compound & space group & case & theory & remark & result & measured \\
\hline
GeSi3 & R-3 & In atom occupying a Ge lattice site, 1 of 8 replaced & PET-MAD-S 1.6 (machine-learned potential) & - & substitution energy E_sub 0.42 eV & - \\
Bi3SbTe6 & Pm & - & GLLB-SC & - & calculated direct band gap 0.798 eV & - \\
Ba2ZrTiO6 & Fm-3m & - & PBE & - & heat of formation -3.19 eV per atom & - \\
SnSi3 & R3m & neutral Sn vacancy, 28-atom cell, Si-rich & AM05 & - & energy of formation 2.91 eV & - \\
LaOI & P4/nmm & - & SevenNet-l3i5+D3(BJ) (machine-learned potential) & - & heat of formation -3.01 eV per atom & - \\
GaAl3N4 & P-42m & -3% biaxial strain in the (001) plane & HSE06@PBE & - & calculated max. energy gap near EF 4.503 eV; calculated energy gap between occupied and unoccupied states 4.503 eV & Al0.75Ga0.25N (alloy, wurtzite, P63mc): band gap = 5.25 eV (film, 300 K, deep-UV photoluminescence) \\
RbLuOS(11-20) & R3m & 5.5-Å-thick slab & r2SCAN & - & conduction band minimum below the vacuum level 1.96 eV & - \\
Bi3SbSe6 & - & neutral Se vacancy (site 2 of 6) in a sheet, 20-atom cell & LDA & doubtful & E_vac − E_VBM 5.35 eV & - \\